Calculated properties

| compound | symmetry | system | functional | remark | V/N [A^3/atom] | experiment |
|---|---|---|---|---|---|---|
| Cd3STe2 | Imm2 | -2% biaxial strain in the (001) plane | GGA-PBEsol | - | 30.4 | - |
| NbO$_{4}$Y | Cmmm | - | r2SCAN meta-GGA | - | 13.3 | NbO4Y (C2/c): volume = 12.36 Å³/atom (diffraction) |
| Al$_{2}$As$_{3}$Ga$_{2}$Sb | Pmm2 | - | HSE06 hybrid DFT | - | 24.4 | - |
| CrMn$_{2}$Pt | P4/mmm | - | GGA-PBEsol | doubtful | 12.3 | - |